Calculated properties

[MACE-MPA-0 (machine-learned potential)] SnTe [Pnma] (remark: doubtful: it includes the strain energy of another functional's geometry): E_form = -0.28 eV per atom; vs experimental value: SnTe (Fm-3m): formation enthalpy = -14.5 kcal/mol (298 K)
[optB88-vdW] 1T-TiSe2, at a pressure of 3 GPa: DOS within ~0.2 eV of EF = 0.279 states/eV per atom, mean carrier speed at the Fermi energy = 3.650 10⁵ m/s
[PBEsol] Co2Mn [I4/mcm]: D_calc = 8.792 g/cm^3, average nearest-neighbour interatomic distance = 2.210 Å, unit-cell parameter a = 5.544 Å, unit-cell parameter c = 4.247 Å, mean bond length between the Mn site and its 10 nearest neighbours = 2.329 Å
[PBE] Fe3Co2Ni7 [Pmmm]: E_form = -0.07 eV per atom
[HSE06@PBE] MgZnO2 [P3m1]: calculated min. direct gap = 3.390 eV; vs experimental value: MgZnO2 (alloy, P63mc): band gap = 4.5 eV (film)
[LAK] Zn3As2 [Pn-3m], at a pressure of 6 GPa: calculated band gap = 0.00 eV; vs experimental value: Zn3As2 (tetragonal) at ambient pressure: band gap = 0.93 eV (300 K)
[r2SCAN0] Sc2YAlO6 [P-6m2]: calculated band gap = 6.20 eV
[PET-OMat-S (machine-learned potential)] ZrTiS4 [P4/nbm], initial space group P4/nbm: E_form = -1.18 eV per atom
[r2SCAN] In2AlSb3 [P-3m1]: bulk elastic modulus = 58 GPa
[EAM (force field)] Ni3Al4 [C2/m], biaxially strained by +1.2% in the (100) plane: average volume per atom = 14.1 A^3/atom
[GW (G0W0@PBE)] Ga2TeSe [P-6m2], at 3 GPa (remark: doubtful: the step to a band edge, which was taken from another method's bands, may not hold here): calculated band gap = 0.60 eV; vs experimental value: GaTe0.5Se0.5 (alloy, monoclinic, C2/m): band gap = 1.8 eV (nanostructure, photoluminescence)
[PBEsol] NbP [I41md]: minimum optical phonon frequency ω_min at the Γ point (imaginary modes negative) = 186.0 1/cm